Measurements on YPd3 (Pm-3m) find a formation enthalpy of -316 kJ/mol, or -0.819 eV per atom (give or take 0.067, by direct synthesis calorimetry).
Task: estimate the HSEsol result for L12 YPd3 (space group Pm-3m, No. 221).
Answer: E_form -1.04 eV/atom

Task: estimate the PBEsol result for orthorhombic Tb4GaSbS9 (space group Aea2, No. 41).
Answer: E_form -1.61 eV/atom

Q: What does HSE06 give for tetragonal copper iron diselenide (space group P-42m, No. 111)?
A: The E_form is -0.47 eV/atom.

In the lab, MoSe2 (P63/mmc) shows a formation enthalpy of -234.2 kJ/mol (powder, 298.15 K, fluorine-combustion calorimetry).
Q: What does r2SCAN give for 2H-molybdenum(IV) selenide (space group P6_3/mmc, No. 194)?
A: The E_form is -0.75 eV/atom.

Task: estimate the vdW-DF3-opt2 result for rhombohedral K3B6O10Br (space group R3m, No. 160).
Answer: E_form -2.49 eV/atom

Measurements on LiCoO2 (R-3m) find a formation enthalpy of -679.6 kJ/mol (powder, 300 K).
Task: estimate the r2SCAN result for layered LiCoO2 (space group R-3m).
Answer: E_form -1.75 eV/atom

Q: What does revPBE give for trigonal dilithium hexafluorozirconate?
A: The E_form is -3.31 eV/atom.

Task: estimate the MS2 result for Ba5Ta4O15 (space group P-3m1).
Answer: E_form -3.11 eV/atom

When Li2Se (Fm-3m) is measured, the formation enthalpy is -401.8 kJ/mol.
Task: estimate the PET-MAD (a learned potential that was trained on r²SCAN), at its own relaxed structure and not DFT's result for antifluorite Li2Se (space group Fm-3m).
Answer: E_form -1.44 eV/atom

Measurements on MgNb2O6 (Pbcn) find a formation enthalpy of -2576 kJ/mol, or -2.966 eV/atom (powder, DSC heat of reaction of MgO with Nb2O5).
Q: What does RPBE give for columbite magnesium metaniobate?
A: The E_form is -2.57 eV/atom.

Q: What does optB86b-vdW give for tetragonal TiAu2 (space group I4/mmm, No. 139)?
A: The E_form is -0.47 eV/atom.

Measurements on Cr7C3 (Pnma) find a formation enthalpy of -149.2 kJ/mol (298 K, adiabatic oxygen combustion calorimetry).
Q: What does OFR2 give for orthorhombic heptachromium tricarbide?
A: The E_form is -0.11 eV/atom.

In experiments on TiTe2 (P-3m1), the formation enthalpy is -50.9 kcal/mol.
Task: estimate the r²SCAN+D3 result for 1T-titanium(IV) telluride (space group P-3m1, No. 164).
Answer: E_form -0.82 eV/atom

As measured, GdNi (Cmcm) has a formation enthalpy of -60.6 kJ/mol, or -0.314 eV/atom (powder, direct synthesis calorimetry).
Task: estimate the BEEF-vdW result for orthorhombic GdNi (space group Cmcm, No. 63).
Answer: E_form -0.43 eV/atom

Q: What does HSE06 give for orthorhombic La4FeSb2S10 (space group Pbcm, No. 57)?
A: The E_form is -1.62 eV/atom.

In the lab, CuI (F-43m) shows a formation enthalpy of -67.77 kJ/mol (powder, 298.15 K, assessed thermochemical data).
Task: estimate the PBEsol result for γ-CuI (space group F-43m).
Answer: E_form -0.12 eV/atom

Task: estimate the RPBE result for monoclinic Rb4Ge(P2S6)2 (space group C2/c, No. 15).
Answer: E_form -0.67 eV/atom

Task: estimate the BEEF-vdW result for zircon-type yttrium orthoarsenate.
Answer: E_form -2.41 eV/atom

As measured, CuN3 (I41/a) has a formation enthalpy of 66.7 kcal/mol (298 K, azide).
Q: What does rVV10 give for tetragonal cuprous azide (space group I4_1/a, No. 88)?
A: The E_form is 0.55 eV/atom.

Task: estimate the LAK result for orthorhombic Ca10Ge16B6O51 (space group Pba2, No. 32).
Answer: E_form -2.43 eV/atom

When HgCl2 (Pnma) is measured, the formation enthalpy is -55 kcal/mol, or -0.795 eV/atom (HgCl2 type, 298 K).
Task: estimate the r²SCAN, corrected for spin-orbit coupling result for HgCl2 (space group Pnma).
Answer: E_form -0.80 eV/atom

In the lab, Ca2MgSi2O7 (P-421m) shows a formation enthalpy of -3865.6 kJ/mol (akermanite, 298 K, calorimetry).
Q: What does revPBE+D3 give for åkermanite (dicalcium magnesium disilicate)?
A: The E_form is -2.97 eV/atom.

Q: What does PBE+D3 give for tetragonal CsPb2Br5 (space group I4/mcm, No. 140)?
A: The E_form is -1.19 eV/atom.

Q: What does HSEsol give for L12 YbIn3?
A: The E_form is -0.41 eV/atom.